DFT results

HfWO5 (space group Pmc21) / GGA-PBEsol (remark: doubtful) / hole effective mass m_h* harmonically averaged over directions: 5.331 m0
K3B2Nb3O12 (space group P31m), +2.4% biaxial strain in the (0001) plane, other dimensions held / GGA-PBEsol / mean nearest-neighbour distance: 1.842 angstrom / minimum first-shell distance around K: 2.849 angstrom / longest K–neighbour distance in the first coordination sphere: 3.401 angstrom
stishovite (SiO2) (space group #136) / WC / calculated lowest direct bandgap: 5.589 eV; vs experiment: optical gap 8.75 eV (single crystal, 290 K, optical absorption threshold)
Ta2Nb2CrWN6 (space group P-6) / PET-OMat-S (machine-learned potential) / G_H: 124.6 GPa / VRH Young's modulus: 324.8 GPa / C11: 421.1 GPa / C12: 219.9 GPa / C13: 171.0 GPa / C33: 519.0 GPa
alpha-Si3N4, +1% biaxial strain in the (0001) plane / HSE06@PBE / calculated lowest direct bandgap: 5.958 eV; vs experiment: unstrained Si3N4 (P31c): optical gap 5.6 eV (powder, diffuse reflectance edge)
Sn4S2SeTe (space group Pm) / rev-vdW-DF2 / electron effective mass m*: 0.23 m0
MgLaAlO4 (space group I4mm) / DFT-LDA / cell volume per atom: 11.5 Å³ per atom
Mo2 S5 Se1 Ta1, atomically thin sheet / r²SCAN / density of states N(E) averaged over approximately E_F ± 0.2 eV: 0.297 states/eV per atom
B1 F4 Li1 (space group #63) / r²SCAN (remark: doubtful) / hole effective mass m_h* harmonically averaged over directions: 4.402 m0
Co1 La2 O4 (space group #139) / GGA-PBEsol / cell volume per atom: 12.8 Å³ per atom; vs experiment: Co1 La2 O4 (Cmce): volume 13.50 Å³/atom (diffraction)
C1 Si1 (space group #194) / PET-OMat-S (machine-learned potential) / ΔE relative to R3m: 787.8 meV per atom
As1 In6 P5 (space group #8), -1% uniaxial strain along [001] / GGA-PBEsol / cell volume per atom: 25.6 Å³ per atom